We ran HSE06 on Sr2PBr (R-3m, no. 166) and found that its computed E_g is 2.2 eV.
When delta-Ce11O20 is calculated with HSE06, the computed E_g is 0.1 eV.
When CuGaI4 (I-4, no. 82) is calculated with HSE06, the computed E_g is 3.0 eV.
When In2TeS2 (Cc, no. 9) is calculated with HSE06, the computed E_g is 1.0 eV.
Experimentally, Bi2GeO5 (orthorhombic, Cmc21) has an optical gap of 3.35 eV (powder, nanostructure, from absorption edge near 370 nm, nanosheet microflowers, UV-vis diffuse reflectance). When Bi2GeO5 (Cmc21, no. 36) is calculated with r2SCAN, the computed E_g is 3.0 eV.
When AgCdAlTe3 (I-42d, no. 122) is calculated with DD-RSH-CAM with spin-orbit coupling, the computed E_g is 1.9 eV.
We ran r2SCANh on 1:2 ordered perovskite Ba3ZnTa2O9 and found that its computed E_g is 4.8 eV.
When Sm2ScTaO7 (Imma, no. 74) is calculated with HSE06 (remark: 4f levels left out), the computed E_g is 4.9 eV.
When Cs2SiSe4 (C2/m, no. 12) is calculated with DD-RSH-CAM with spin-orbit coupling, the computed E_g is 3.8 eV.
In experiments on In0.75Ga0.25P (P63mc), the band gap is 1.6 eV (nanostructure, 10 K, photoluminescence assigned to band-to-band emission). We ran HSE06 on ordered In0.75Ga0.25P (I-42m, no. 121) and found that its computed E_g is 1.7 eV.
When Ni5ZrO4(BO3)2 (Pnma, no. 62) is calculated with r2SCAN+U, the computed E_g is 3.4 eV.
When BaInGeH (P3m1, no. 156) is calculated with r2SCAN, the computed E_g is 0.6 eV.
We ran r2SCAN on Ti2GeH (I4/mcm, no. 140) and found that its computed E_g is 0.0 eV.
When AgNiF6 (P-1, no. 2) is calculated with HSE06, the computed E_g is 2.1 eV.
When AgMg2GaS4 (Pmn21, no. 31) is calculated with HSE06, the computed E_g is 3.5 eV.
When InGeSe3 (P-31m, no. 162) is calculated with HSE06, the computed E_g is 1.5 eV.
We ran HSE06 on Cu2CdGeSe3S (Cm) and found that its computed E_g is 1.1 eV.
We ran r2SCANh on Mg2Ga2Te5 (P-3m1) and found that its computed E_g is 0.9 eV.
In experiments on Al4SiO8 (mullite, Pbam), the band gap is 7.7 eV (single crystal, 2:1-mullite). When Al4SiO8 (P-1, no. 2) is calculated with HSE06, the computed E_g is 6.7 eV.
We ran HSE06 on ordered Sn0.75Ge0.25O2 (P3221, no. 154) and found that its computed E_g is 4.0 eV.
We ran HSE06 on MnI2·2H2O (C2/m, no. 12) and found that its computed E_g is 3.9 eV.
When ZnIn2SnP4 (I-4, no. 82) is calculated with DD-r2SCANH with spin-orbit coupling, the computed E_g is 1.5 eV.
When CaCuSn (F-43m, no. 216) is calculated with r2SCAN, the computed E_g is 0.0 eV.
When Zn3TeSe2 (Cc, no. 9) is calculated with HSE06, the computed E_g is 2.3 eV.
We ran HSE06 on Ti3Sn2O10 (Cmm2, no. 35) and found that its computed E_g is 3.4 eV.
When Hg2GeSiP4 (I-4) is calculated with an optimally tuned hybrid with spin-orbit coupling, the computed E_g is 1.3 eV.
We ran r2SCAN on Zr4WN4 (I4/m, no. 87) and found that its computed E_g is 0.0 eV.
We ran HSE06 on BaMg2O3 (P-3m1, no. 164) and found that its computed E_g is 2.8 eV.
When La4Co2Sn5 (C2/m, no. 12) is calculated with r2SCAN, the computed E_g is 0.0 eV.
When KNO2 (P21/c) is calculated with DD-r2SCANH, the computed E_g is 8.0 eV.
In experiments on KCuZrSe3 (Cmcm), the band gap is 0.9 eV (powder, diffuse reflectance). We ran DD-r2SCANH with spin-orbit coupling on KCuZrSe3 (Cmcm, no. 63) and found that its computed E_g is 1.1 eV.
We ran r2SCANh on CaV3O8 (C2/m) and found that its computed E_g is 1.7 eV.